formula, space group, case, method, remark, calculated smallest direct gap [eV], expt.
Sc₂TaNbO₈, P2, +6.75% shear strain between [010] and [100], GW (G₀W₀@PBE), -, 5.532, -
Ga₄NP₃, P4̄m2, +6.75% shear strain between [100] and [001], PBE0@PBE, -, 1.785, -
CsGeI₃, P4/mbm, -, HSE06@PBE, "doubtful: differences from other cells or methods may come from unequal k-meshes, smearings or other settings", 1.010, CsGeI3 (R3m): band gap = 1.63 eV
wurtzite BP, -, -, HSE, -, 3.643, "BP (F-43m): smallest direct gap = 4.25 eV (film, photo- and electroreflectance)"
SnPtS₄, -, "nanosheet, +2% uniaxial strain along a shortest lattice vector", LDA, -, 1.582, -
Zn₃S₂Se, Cm, -0.8% uniaxial strain along [100], HSE06@PBE, -, 2.830, -
Hf3TiS8, -, sheet, r²SCAN, -, 0.956, -
wurtzite InN, P63mc, -, r2SCAN+D3(BJ), doubtful: the gap is so narrow that the bands may be crossed or inverted, 0.101, "band gap = 0.7 eV (wurtzite, 298 K, approximate)"
GeZrO₄, P2₁/m, +1% uniaxial strain along [010], GGA-PBE, -, 3.891, -
Zr₃Ge₃N₈, R3, -, LDA, -, 2.288, -
BiAlO₃, R3m, +2.4% biaxial strain in the (0001) plane, revPBE, -, 3.257, -
10H-SiC, P3m1, -3.6% uniaxial strain along [0001], PBEsol0, -, 4.803, "unstrained SiC (3C, F-43m): smallest direct gap = 6.0 eV (298 K)"
MgCdIn₄O₈, F4̄3m, -, HSE, -, 3.059, -
Ba3B2As4, P212121, -1% biaxial strain in the (010) plane, GGA-PBE, -, 1.340, -
β-BiI, C2/m, started as C2/m (form 1), HSE06@PBE, -, 1.005, "band gap = 0.12 eV (at 316 K, by angle-resolved photoemission, on a single crystal)"
B3 ZnO, -, -, HSE, -, 2.377, band gap = 3.27 eV (zinc blende)